Calculated properties

Compound & Space group & System & Theory & Remark & Result & experiment \\
\hline
indium bismuth gallium oxide InBi$_2$GaO$_6$ & R3, no. 146 & - & PBE+D3(BJ) & - & hole mass (harmonic mean over directions) 2.813 m_e & - \\
gallium nitride GaN & - & (10$\bar{1}$0)-oriented slab, ~11 Å thick & PBE & - & lattice constant a 3.219 Å; lattice constant b 5.244 Å; mean distance to the nearest neighbour 1.911 Å; height between the outermost atoms 9.257 Å & - \\
Cd2MnS3 & P3m1 & - & PBEsol+U & not the ground state & calculated widest gap near the Fermi level 0.892 eV; calculated gap between filled and empty levels 0.892 eV & - \\
ordered ZnSe$_{0.2}$Te$_{0.8}$ & R3m, no. 160 & - & HSE06 & - & calculated smallest direct gap 1.663 eV & - \\
zinc telluride ZnTe & F$\bar{4}$3m, no. 216 & (110)-oriented surface, 6.4 Å thick & HSE06@PBE & - & electron affinity 3.47 eV & ZnTe (F-43m): electron affinity = 3.53 eV \\
GeSi$_4$C$_4$Sn & P3m1, no. 156 & N incorporated on the C sublattice (NC) (site 1 of 4), 1-in-12 replacement & PBEsol & doubtful: it includes the strain energy of another functional's geometry & substitution energy -0.40 eV & - \\
Sn$_3$S$_2$O$_4$ & - & freestanding sheet & HSE03 & - & electron affinity 4.37 eV & - \\
FeSbO$_4$ & - & (110)-oriented slab, thickness t ≈ 7 Å (ordered-cell indices) & HSE06 & - & magnetic moment 0.39 μB per atom & - \\
tin oxide SnO$_2$ & P3$_2$21, no. 154 & (0001)-oriented surface, 10.6 Å thick & PBE & - & mean distance to the nearest neighbour 1.953 Å; distance between the film's outermost nuclei 8.152 Å; shortest distance between two atoms 1.928 Å & - \\
platinum palladium telluride PtPdTe$_4$ & C2/m, no. 12 & (010)-oriented surface, 4.0 Å thick & LDA & doubtful: it includes the strain energy of another functional's geometry & surface energy 0.82 J/m² & - \\
ordered GaTe$_{0.5}$Se$_{0.5}$ & P$\bar{3}$m1, no. 164 & freestanding sheet, 3L & r2SCAN+D4 & - & calculated smallest direct gap 1.083 eV & GaTe0.5Se0.5 (alloy, monoclinic, C2/m): band gap = 1.8 eV (nanostructure, photoluminescence) \\
tantalum tungsten nitride TaWN$_2$ & Imm2, no. 44 & (100)-oriented surface, 7.3 Å thick & r2SCAN & - & work function 4.70 eV & - \\
hafnium nitride HfN & P6$_3$mc, no. 186 & (11$\bar{2}$0)-oriented surface, 8.6 Å thick & PBEsol & - & density of states within about 0.2 eV of the Fermi level 0.353 states/eV per atom & - \\
K5Ba2Sb3 & - & (100) film, about 9 Å thick (on the ordered crystal's own axes), with Rb for the outermost K & PBEsol & - & mean distance to the nearest neighbour 3.503 Å; height between the outermost atoms 6.674 Å; distance from a replaced site to the nearest atom of the rest of the film 3.637 Å & - \\
Hf$_2$GeSi$_3$N$_8$ & Pm, no. 6 & - & PET-OMat-S (machine-learned potential) & - & volume 12.9 Å³ per atom & - \\
indium gallium phosphide InGa$_2$P$_3$ & Cmc2$_1$, no. 36 & (110)-oriented surface, 11.7 Å thick & HSE06@PBE & - & calculated band gap 2.18 eV & - \\